Computed values

Formula & Space group & System & Functional & Remark & Work function φ [eV] & experimental value \\
\hline
hcp Y & P63/mmc & (0001) surface, 8.4 Å film & PBE & - & 3.3 & Y (P63/mmc): work function 3.1 eV (photoelectric measurement) \\
VCoSi & No. 62 & (100)-oriented surface, 5.9 Å thick & BLYP & - & 4.4 & - \\
ordered Hf$_{0.5}$Zr$_{0.5}$Se$_2$ & No. 166 & (11$\bar{2}$0)-oriented surface, 7.4 Å thick & PBEsol & - & 4.8 & - \\
IrPtSi$_2$ & No. 26 & (010)-oriented surface, 6.0 Å thick & PBEsol & - & 3.9 & - \\
LaFe$_2$Ge$_2$ & No. 139 & (101)-oriented surface, 3.8 Å thick & PBE & doubtful & 4.6 & - \\
NbS2 & - & sheet & WC & - & 6.2 & - \\
WMoN2 & P3m1 & (11-20) surface, 4.2 Å film & r2SCAN & - & 4.1 & - \\
Pb$_3$SiC$_2$ & - & neutral Si vacancy (VSi) in a sheet, 24-atom simulation cell & RPBE & doubtful & 4.1 & - \\
TiNbO$_4$ & No. 65 & (100)-oriented surface, 9.9 Å thick & LDA & - & 5.0 & - \\
Ru2GaBi & P21 & (001) surface, 10.1 Å film & PBEsol & - & 4.3 & - \\
MgZnAsCl & No. 156 & two-dimensional (2D) nanosheet, 2-layer slab & LDA & doubtful & 3.1 & - \\
SiC & No. 51 & (100)-oriented surface, 9.0 Å thick & PBEsol & - & 4.3 & SiC (phase not stated): work function 4.4 eV \\
Hf2ReS3Se3 & - & nanosheet & LDA & doubtful & 5.8 & - \\
K4PtNi & R-3m & (11-20) surface, 10.7 Å film & PBEsol & doubtful & 2.1 & - \\
CoCu & P-6m2 & (11-20) surface, 8.6 Å film & optB86b-vdW & - & 4.7 & - \\
NiGe & - & (001) film, about 9 Å thick, with Si for the outermost Ge & r2SCAN & - & 4.4 & - \\
LaNiZnSi & Cmmm & (100) surface, 10.4 Å film & PBEsol & - & 3.3 & - \\
C40 NbSi$_2$ & - & (0001)-oriented surface, 8.8 Å thick & PBEsol & - & 4.0 & NbSi2 (P6222): work function 4.34 eV \\
TaWS$_4$ & No. 8 & two-dimensional (2D) nanosheet, 2-layer slab & PBE+D3(BJ) & - & 5.8 & - \\
In & - & (111) thin film, thickness ≈ 9 Å & revPBE & - & 3.8 & - \\
SnSi$_2$CGe$_2$ & No. 44 & (010)-oriented surface, 7.7 Å thick & PBE & - & 4.9 & - \\
Co$_3$Ge$_2$ & No. 187 & (11$\bar{2}$0)-oriented surface, 7.7 Å thick & PBEsol & - & 4.9 & - \\
ordered Hf$_{0.6}$Zr$_{0.4}$C & No. 71 & (010)-oriented surface, 6.9 Å thick & PBEsol & - & 4.0 & - \\
NiCu6 & C2/m & (100) surface, 12.4 Å film & LDA & - & 5.0 & - \\
Ti2SeS & P-6m2 & (11-20) surface, 6.6 Å film & PBEsol & - & 3.9 & - \\
TaW & Cmmm & (010) surface, 9.2 Å film & PBE & - & 4.8 & - \\
SrLaCuO4 & I4mm & (100) surface, 5.7 Å film & LDA & - & 4.7 & - \\
TaNbC & No. 156 & (11$\bar{2}$0)-oriented surface, 7.8 Å thick & PBE & - & 3.5 & - \\
MoGeSi & No. 107 & (110)-oriented surface, 11.5 Å thick & r2SCAN & - & 4.2 & - \\
hcp Co & P63/mmc & (10-10) surface, 10.8 Å film & PBEsol & - & 3.8 & Co (P63/mmc): work function 5 eV (approximate mid-value of reported values) \\
WReSe$_4$ & No. 8 & two-dimensional (2D) nanosheet, 2-layer slab & PBE+D3(BJ) & - & 4.1 & - \\
ordered W$_{0.5}$Mo$_{0.5}$Ge$_{0.5}$Si$_{1.5}$ & No. 38 & (010)-oriented surface, 9.1 Å thick & PBE+rVV10L & - & 4.4 & - \\